Simulation summary

trigonal InGa3TeSe3 in P3m1, Se-site Sb (site 3 of 3), substituted fraction x = 1/12
functional: PBE+D3
remark: doubtful
net spin moment of the cell: 0.000 μB
largest spin moment on one atom: 0.000 μB

tetragonal YVAl6 in I4mm
functional: DFT (PBEsol)
remark: without LO-TO splitting
highest zone-center phonon frequency: 345 cm-1

ReO3-type MoO3 in Pm-3m, neutral Cu in an interstitial position, O-rich case, periodic cell with 32 atoms
functional: DFT (PBEsol)
formation energy: 0.35 eV

B2Nb2S7O in Cm
functional: MACE-MPA-0 (machine-learned potential)
shear modulus (Hill average): 26.07 GPa
Young's modulus (Hill average): 69.52 GPa
highest zone-centre vibration of the computed cell: 981.6 cm⁻¹
energy of mixing from BNbO4 and BNbS4 in the I41/amd structure: 89.23 meV/atom
Poisson's ratio (Hill average): 0.333
longitudinal speed of sound in a polycrystal: 5.442 km/s

orthorhombic ordered In0.125Ga0.125Al0.75 in Immm
functional: PBE+D3(BJ)
remark: doubtful: it includes the strain energy of another functional's geometry
formation energy: 0.11 eV/atom

tetragonal ordered Ge0.5Si0.5O2 in P-421m, (001) face, d_slab = 11.2 Å
functional: DFT (PBEsol)
ionization energy: 6.43 eV

monoclinic ZrSnSe4 in P2/m
functional: DFT (LDA)
remark: doubtful: it includes the strain energy of another functional's geometry
formation energy: -0.78 eV/atom

tetragonal YTiSi in P4/nmm, neutral H in an interstitial position, 24-atom supercell, referenced to the pure elements
functional: MACE-MPA-0 (machine-learned potential)
formation energy: -0.97 eV

cubic Ru in Fm-3m
functional: DFT (PBE)
density of states within about 0.2 eV of the Fermi level: 1.050 states/eV per atom
mean Fermi velocity: 6.963 10⁵ m/s

trigonal Sn4Ge7Si in P3m1
functional: DFT (r2SCAN)
density of states within about 0.4 eV of the Fermi level: 0.112 states/eV per atom

monoclinic ordered Hf0.5Zr0.5Se2 in P21/m, (010) face, d_slab = 4.0 Å
functional: DFT (PBEsol)
ionization energy: 5.88 eV

orthorhombic ordered W0.5Mo0.5Se2 in Pmmn
functional: optB88-vdW
calculated band gap: 0.79 eV
measured: W0.5Mo0.5Se2 (monolayer, P63/mmc): optical gap 1.63 eV (monolayer, 12 K, photoluminescence)

trigonal ordered Sn0.5Ge0.25Si0.25 in P3m1, neutral Sn vacancy (next to 1 Ge and 3 Sn), 32-atom supercell, referenced to the pure elements
functional: DFT (PBEsol)
formation energy: 0.64 eV

monoclinic TaWSe4 in C2/m, 2D sheet, 2L
functional: PBE+D3(BJ)
cleavage energy: 0.62 J/m2

rhombohedral HgZnSeTe in R3m
functional: HSEsol
calculated band gap: 0.49 eV

orthorhombic ZrTe5 in Cmcm
functional: PET-MAD-S 1.6+D3(BJ) (machine-learned potential)
volume: 33.3 Å³/atom

kesterite-type Cu2ZnSnS4, neutral Zn vacancy, supercell of 32 atoms
functional: DFT (PBE)
remark: doubtful: the moment doesn't fit the electron count, so bands are partly filled on this k-mesh
net spin moment of the cell: 0.523 μB
largest spin moment on one atom: 0.042 μB

trigonal Ga5AlP6 in P3m1, neutral P-on-Ga antisite defect (site 2 of 5), supercell of 36 atoms
functional: PBE0@PBE
remark: doubtful
calculated widest gap near the Fermi level: 1.136 eV

AuZr2 in I4/mmm, (001) surface, 17.1 Å film
functional: LDA (VWN)
remark: doubtful: it includes the strain energy of another functional's geometry
surface energy: 2.47 J/m2

ScGaN2 in P3m1
functional: PET-OMAD-S (machine-learned potential)
formation energy: -1.15 eV/atom

orthorhombic YSc2N3 in Immm
functional: SevenNet-0 (machine-learned potential)
remark: without LO-TO splitting
highest zone-center phonon frequency: 547 cm-1

monoclinic GeBiSbTe4 in C2/m
functional: DFT (r2SCAN)
density of states within about 0.4 eV of the Fermi level: 0.411 states/eV per atom

trigonal ordered In0.5Al0.5N in P3m1, (11-20) face, d_slab = 8.3 Å
functional: PBE+D3
ionization energy: 5.31 eV

TaNbWC3 in Imm2, (010) surface, 4.4 Å film
functional: DFT (PBE)
calculated band gap: 0.00 eV

cubic NbC in F-43m, (110) face, d_slab = 3.4 Å
functional: PW91
work function: 4.27 eV
measured: NbC (Fm-3m): work function 4.02 eV (298 K)

Li3PSe4 in I-42m, (100) surface, 8.9 Å film
functional: PET-OMAD-S+D3(BJ) (machine-learned potential)
surface energy: 0.66 J/m2

Ba2TiNbO6 in P4/mmm
functional: vdW-DF
calculated band gap: 0.00 eV

monoclinic Sc3InGa2N6 in C2/m
functional: DFT (PBE)
shear modulus (Hill average): 120.6 GPa
Young's modulus (Hill average): 296.9 GPa
highest zone-centre vibration of the computed cell: 571.5 cm⁻¹

rhombohedral CrFeBr6 in R3
functional: rev-vdW-DF2
remark: not the ground state
net magnetic moment: 1.00 μB/atom

GaS, neutral Ga-on-S antisite defect in a sheet, supercell of 36 atoms
functional: hybrid DFT (HSE06)
remark: doubtful
net spin moment of the cell: 1 μB

tetragonal CeRuPO in P4/nmm, O-site N, doped with 12.5% nitrogen
functional: DFT (PBEsol)
largest spin moment on one atom: 0.436 μB

trigonal Ga2NAs in P3m1
functional: DFT (r2SCAN)
lattice constant a: 3.588 Å
lattice constant c: 6.006 Å